First-principles data

Within PBE+D3(BJ), a neutral vacancy on the Mg sublattice in MgInAlO4 (Imma, #74) (28-atom cell, μ_i = μ_i(pure element)) (remark: doubtful: it includes the strain energy of another functional's geometry) is found to have a formation energy E_f of 8.4 eV. A neutral N vacancy (next to 1 B) in AlBN2 (P3m1) (under -1% of biaxial strain in the (0001) plane, 36-atom cell) was studied in DFT (LDA), where its calculated widest band gap in the vicinity of the Fermi level equals 2.729 eV and its calculated energy of the lowest unoccupied state relative to the highest occupied state equals 0.289 eV. Within HSE06@PBE, alpha-quartz-type carbon dioxide(0001) surface (film 4.6 angstroms in thickness) is found to have a calculated E_g (direct) of 7.775 eV. Within GW (G₀W₀@PBE), 3C-aluminum nitride is found to have a calculated band gap E_g of 4.7 eV. Experimentally, it has a band gap of 5.34 eV (zinc blende, indirect). Within DFT-PBEsol, a sheet of FeNiI2Br2 (remark: doubtful) is found to have an E_vac − E_F of 4.9 eV. Within PET-MAD-S 1.6 (machine-learned potential), tantalum pentoxide (Cmmm, #65) is found to have an average volume per atom of 14 A^3/atom. In experiments on Ta2O5 (Pmmm), the volume is 12.73 Å³/atom (diffraction). Within MACE-MPA-0 (machine-learned potential), Pd4Au3Ag2In3 (Imm2, #44) is found to have an average volume per atom of 18 A^3/atom. Within rSCAN, chalcopyrite MgSnAs2 (remark: doubtful: it includes the strain energy of another functional's geometry) is found to have a formation energy from the elements of -0.4 eV/atom. Within DFT-PBEsol, a (010)-oriented film of cadmium stannate (about 10 Å thick, with germanium in place of the outermost cadmium) is found to have a mean NN distance of 2.071 Å, a separation of the outermost nuclei along the surface normal of 8.733 Å and a distance from a substituted site to the nearest host atom in the film of 1.996 Å. TaNbCN (R-3m, #166) was studied in DFT-PBEsol, where its lattice parameter a equals 3.128 Å, its c equals 30.68 Å, its ρ equals 11.49 g/cm3, its mean NN distance equals 2.184 Å and its separation of the closest pair of atoms equals 2.148 Å. Hg5S2Se2Te(100) surface (Imm2, #44) (film 6.5 angstroms in thickness) was studied in DFT-PBE, where its CBM depth below vacuum equals 4.5 eV. A free-standing 2D crystal of antimony selenide (Pnma, #62) (3 monolayers) was studied in HSE06@PBE, where its ionization potential equals 5.3 eV. In the lab, Sb2Se3 (orthorhombic, Pbnm setting, Pnma) shows an ionisation energy of 5.13 eV ((100) face, XPS valence band edge and secondary electron cut-off). Within DFT-PBEsol, Ni2AlAs (Pmc2_1, #26) is found to have a formation energy from the elements of -0.4 eV/atom. Within DFT-PBEsol, orthorhombic nickel germanide(100) surface (film 10.7 angstroms in thickness) is found to have an E_vac − E_F of 4.7 eV. A free-standing 2D crystal of Ga2SeS (R3m, #160) (2 monolayers) was studied in PET-OMAD-S+D3(BJ) (machine-learned potential), where its cleaving energy equals 0.5 J/m2. Within DFT-PBE, NaTl-type LiZn is found to have a density of states within about 0.4 eV of the Fermi energy of 0.315 states/eV per atom. Within r2SCAN+D4, B1 cerium monosulfide is found to have a mean Fermi speed of 1.467 10⁵ m/s. Sr2OsH6 (Fm-3m, #225) was studied in r2SCAN+SOC, where its average volume per atom equals 12 A^3/atom. Within revPBE, the (010) surface of monoclinic HfO2 (P21/c) (5.2 Å film) is found to have a CBM depth below vacuum of 1.8 eV. In experiments on HfO2 (phase not stated), the electron affinity is 2.7 eV. HfZr2TiSi4 (Pm, #6) was studied in DFT-r2SCAN, where its lattice parameter a equals 5.226 Å, its b-axis length equals 3.747 Å and its c equals 6.864 Å. A (010) slab of lautite (CuAsS) (Pnma, #62) (film 5.6 angstroms in thickness) was studied in PET-OMAD-S (machine-learned potential), where its surface formation energy equals 0.4 J/m2. A N substitutional on C (site 5 of 5) in SnSi4C5 (Cm, #8) (1 of 15 replaced) was studied in PET-OMat-S (machine-learned potential), where its substitution energy equals -1.0 eV. Within DFT-HSE06, Sb substituting for Nb in Cu3NbSe4 (P-42m) (under -3% of biaxial strain in the (001) plane (on the ordered crystal's own axes), 1 in 4) is found to have a calculated widest band gap in the vicinity of the Fermi level of 1.111 eV and a calculated energy of the lowest unoccupied state relative to the highest occupied state of 0.855 eV. As measured, undoped Cu3NbSe4 (P-43m) has a band gap of 2.17 eV (powder, diffuse reflectance edge). Within PET-OMAD-S (machine-learned potential), a Cd substitutional on Sb in LaPtSb (F-43m, #216) (1 of 8 replaced) is found to have a substitution energy of 1.5 eV.